formula; symmetry; system; method; remark; result; expt.
tetragonal zircon BiVO4; I41/amd; -; r²SCAN0; -; computed energy gap 4.76 eV; -
BaV6O11; P6_3/mmc; -; RPBE; -; computed energy gap 0.00 eV; -
cotunnite-type CaH2; Pnma; -; RPBE; -; enthalpy of formation -0.48 eV/atom; formation enthalpy = -186.2 kJ/mol (298 K)
blue gold (AuIn2); -; -; SCAN; -; "C33 118 GPa; C44 30.0 GPa; C66 30.0 GPa"; -
1T-VSe2; -; -; HSE06+D3; without LO-TO splitting; highest phonon wavenumber at q = 0 (without LO–TO splitting) 326 cm⁻¹; -
diamond cubic Sn; -; -; PET-OMAD, harmonic, on a structure that the potential relaxed and DFT didn't; the same as without the splitting, since it has no polar mode; frequency of the highest optical mode at Γ with LO–TO splitting 183 cm⁻¹; zone-centre LO phonon = 6 THz (α (diamond type))
zinc-blende CuCl; -; -; PBE0; -; computed Eg (direct) 3.07 eV; band gap = 3.4 eV (zincblende)
cubic KMnF3; -; -; MS2; -; enthalpy of formation -2.63 eV/atom; -
SrAl2O4; P21; -; r2SCAN; -; volume per atom 13.7 Å³/atom; volume = 13.71 Å³/atom (diffraction)
Nb5Si3; I4/mcm; -; B3LYP; -; "a 6.618 Å; cell parameter along the c axis 11.992 Å"; a = 6.583 Å (α, tetragonal)
perovskite KCoF3; Pm-3m; -; r²SCAN+U; -; "C33 150 GPa; C44 33.3 GPa; C66 33.3 GPa"; -
fcc Cs; -; -; r²SCAN+rVV10; -; crystal cohesive energy 0.78 eV/atom; Cs (bcc, Im-3m): cohesive energy = 79 kJ/mol (sublimation enthalpy)
alpha-CdSO4; Pmn21; -; BEEF-vdW, with its ensemble's spread; -; enthalpy of formation -1.34 eV/atom; formation enthalpy = -926.17 kJ/mol (298 K)
BiCuOSe; P4/nmm; -; HSE06+D3; -; computed Eg (direct) 1.55 eV; -
inverse spinel CoGa2O4; Imma; -; optB86b-vdW; -; spin contribution to the Co magnetic moment 2.45 μ_B; -
MnP-type NiSi; Pnma; -; vdW-DF3-opt2; -; compression modulus 172 GPa; bulk modulus = 165 GPa (powder, 300 K, synchrotron X-ray diffraction in a diamond anvil cell)
HgF; I4/mmm; -; HSE06; -; volume per atom 20.0 Å³/atom; volume = 18.25 Å³/atom (diffraction)
FeO; Fm-3m; -; PBE+D3; -; volume per atom 9.6 Å³/atom; volume = 10.12 Å³/atom (298 K, diffraction)
Yb2Ni12P7; P-6; -; PBEsol; -; spin contribution to the Ni magnetic moment 0.00 μ_B; -
Pb2MnO4; P-42_1c; -; vdW-DF2; -; volume per atom 16.8 Å³/atom; volume = 14.98 Å³/atom (diffraction)
Ti3O5(OH)2; C2/m; -; r²SCAN+D4; -; "a 15.855 Å; unit-cell edge length b 3.724 Å; cell parameter along the c axis 9.418 Å; β 98.49 degrees"; -
LiH; Fm-3m; -; r²SCAN+D4; -; computed energy gap 3.62 eV; -
NbS2Cl2; C2/m; structure relaxed with r2SCAN+rVV10; G0W0 from r²SCAN; -; computed Eg (direct) 2.85 eV; -
ilmenite CoTiO3; -; -; r²SCAN+U, with HSE06's ε∞; -; low-frequency dielectric constant 19.7; static permittivity = 18.96 (powder, 0 K, capacitance at 1 kHz)
Cr2SiO4; Fddd; -; rev-vdW-DF2; -; spin contribution to the Cr magnetic moment 2.58 μ_B; -
Be; P6_3/mmc; -; PBE; -; "a 2.262 Å; cell parameter along the c axis 3.569 Å"; a = 2.29 Å (hexagonal)
sulvanite Cu3NbSe4; P-43m; -; MS2; -; a 5.616 Å; a = 5.654 Å (powder)
O'3-NaNiO2; C2/m; -; PBE+D3; -; "a 5.392 Å; unit-cell edge length b 2.842 Å; cell parameter along the c axis 5.535 Å; β 111.02 degrees"; a = 5.319, b = 2.845, c = 5.583 Å (Rietveld refinement of powder X-ray and neutron diffraction, on the paper's own axes)
Sr2YTaO6; P2_1/c; -; HSE06; -; volume per atom 14.0 Å³/atom; volume = 14.04 Å³/atom (293 K, diffraction)
TlPbI3; Cmcm; -; HSE06, corrected for spin-orbit coupling; -; computed energy gap 2.08 eV; band gap = 2.3 eV
Zr2Ag; I4/mmm; -; r²SCAN+rVV10; -; crystal cohesive energy 5.14 eV/atom; -
Mn2Mo3O8; P63mc; -; BLYP; -; enthalpy of formation -1.93 eV/atom; -